compound, symmetry, system, theory, remark, result, measured
RuRhAl₂, Fm-3m, -, PBEsol, -, DOS within ~0.2 eV of EF 0.295 states/eV per atom; mean magnitude of the group velocity on the Fermi surface 7.784 10⁵ m/s, -
scandium monocarbide (ScC), Fm-3m, keeping the NbC lattice, PBEsol, -, DOS within ~0.2 eV of EF 0.602 states/eV per atom; mean magnitude of the group velocity on the Fermi surface 6.337 10⁵ m/s; G_Hill 101.5 GPa; VRH Young's modulus 269.4 GPa; stiffness matrix element C11 536.9 GPa; stiffness matrix element C12 122.8 GPa, -
Au₃Ag₂In₂Sn₂, Imm2, "(100) biaxial strain, ε = -0.75%", PBE, -, DOS within ~0.2 eV of EF 0.358 states/eV per atom; total energy per atom referenced to zero strain 0.638 meV per atom; ⟨σ∥⟩ (tension positive) -0.594 GPa, -
HgSbSe₂, P3m1, -, AM05, -, DOS within ~0.2 eV of EF 0.448 states/eV per atom; mean magnitude of the group velocity on the Fermi surface 4.093 10⁵ m/s, -
Ag₃In, P-3m1, "(0001) biaxial strain, ε = -2.4%", LDA, doubtful, DOS within ~0.2 eV of EF 0.258 states/eV per atom; mean magnitude of the group velocity on the Fermi surface 12.14 10⁵ m/s, -
ordered PdGe₀.₅Si₀.₅, Pmc2₁, -, rev-vdW-DF2, -, DOS within ~0.2 eV of EF 0.244 states/eV per atom, -
ordered Ti₀.₅Zr₀.₅C, P4/mmm, -, LDA, -, DOS within ~0.2 eV of EF 0.158 states/eV per atom; mean magnitude of the group velocity on the Fermi surface 4.832 10⁵ m/s, -
MoZrN₂, P-6m2, -, LDA, -, DOS within ~0.2 eV of EF 0.536 states/eV per atom, -
HfLu, P-6m2, keeping the HfZr lattice, LDA, -, DOS within ~0.2 eV of EF 1.263 states/eV per atom; mean magnitude of the group velocity on the Fermi surface 2.801 10⁵ m/s, -
FeB-type titanium monosilicide, Pnma, -1.5% uniaxial deformation along [010], r2SCAN, -, "DOS within ~0.2 eV of EF 0.288 states/eV per atom; total energy per atom referenced to zero strain 2.539 meV per atom; σ (uniaxial, tension positive) -3.479 GPa", -
HfTaNb₂C₄, Cmmm, -, PBE, -, DOS within ~0.2 eV of EF 0.332 states/eV per atom; G_Hill 205.6 GPa; VRH Young's modulus 499.5 GPa; Poisson's ratio from the Hill-averaged bulk and shear moduli 0.215; polycrystalline P-wave velocity 7.281 km/s; polycrystalline transverse sound velocity 4.388 km/s, -
MnAlPb, P4/nmm, on the lattice of MnAlGe, PBEsol, -, DOS within ~0.2 eV of EF 0.577 states/eV per atom; near-EF spin polarization -64.92 %; largest atomic spin magnetic moment 1.572 μ_B, -
ordered Ga₂Se₀.₅Te₂.₅, Cm, keeping the Sb₄SeTe₅ lattice, rev-vdW-DF2, -, DOS within ~0.2 eV of EF 0.412 states/eV per atom, -
RuNbN2, P4/mmm, at 12 GPa, AM05, -, DOS within ~0.2 eV of EF 0.522 states/eV per atom; mean magnitude of the group velocity on the Fermi surface 4.119 10⁵ m/s, -
NbSiC₂, P3m1, -, PBEsol, -, DOS within ~0.2 eV of EF 0.590 states/eV per atom; mean magnitude of the group velocity on the Fermi surface 3.031 10⁵ m/s; G_Hill 87.59 GPa; VRH Young's modulus 229.2 GPa; stiffness matrix element C11 349.6 GPa; stiffness matrix element C12 126.7 GPa, -
In2GaTe2Se, Immm, at 2 GPa, r2SCAN, -, DOS within ~0.2 eV of EF 0.332 states/eV per atom, -
rock-salt ZrN, Fm-3m, -, PBE+SOC, -, DOS within ~0.2 eV of EF 0.334 states/eV per atom; mean magnitude of the group velocity on the Fermi surface 10.20 10⁵ m/s; G_Hill 145.9 GPa; VRH Young's modulus 364.0 GPa; stiffness matrix element C11 511.5 GPa; stiffness matrix element C12 104.8 GPa, "shear modulus = 160 GPa, Young's modulus = 510 GPa (fcc), C11 = 471 GPa (rock salt), C12 = 88 GPa (rock salt)"
Heusler Ni₂MnIn, -, "(001) biaxial strain, ε = -2.4%", PBEsol, -, DOS within ~0.2 eV of EF 0.719 states/eV per atom; mean magnitude of the group velocity on the Fermi surface 4.267 10⁵ m/s; near-EF spin polarization -36.59 %; largest atomic spin magnetic moment 3.527 μ_B, "unstrained Ni2MnIn (Fm-3m): ordered moment = 3.7 μB (for Mn, 15 K, XMCD)"
BiCoS₃, P4mm, +1% uniaxial deformation along [001], LDA, -, "DOS within ~0.2 eV of EF 0.746 states/eV per atom; total energy per atom referenced to zero strain 0.039 meV per atom; σ (uniaxial, tension positive) 0.490 GPa", -
HfSiCSn, Pmm2, keeping the GeSiCSn lattice, MS2, -, DOS within ~0.2 eV of EF 0.752 states/eV per atom; mean magnitude of the group velocity on the Fermi surface 3.153 10⁵ m/s, -
L12 yttrium trialuminide, -, -, LDA, -, DOS within ~0.2 eV of EF 0.288 states/eV per atom; mean magnitude of the group velocity on the Fermi surface 8.325 10⁵ m/s; G_Hill 69.34 GPa; VRH Young's modulus 163.1 GPa; stiffness matrix element C11 175.2 GPa; stiffness matrix element C12 38.43 GPa, -
TiSSe, P-6m2, -, LDA, doubtful, DOS within ~0.2 eV of EF 0.413 states/eV per atom, -
WOS, Cmmm, -, PW91, -, DOS within ~0.2 eV of EF 0.377 states/eV per atom, -
ordered NiSi₀.₂₅Ge₀.₇₅, Pm, "(001) biaxial strain, ε = -2%", PBEsol, -, DOS within ~0.2 eV of EF 0.319 states/eV per atom; total energy per atom referenced to zero strain 8.550 meV per atom; ⟨σ∥⟩ (tension positive) -5.364 GPa, -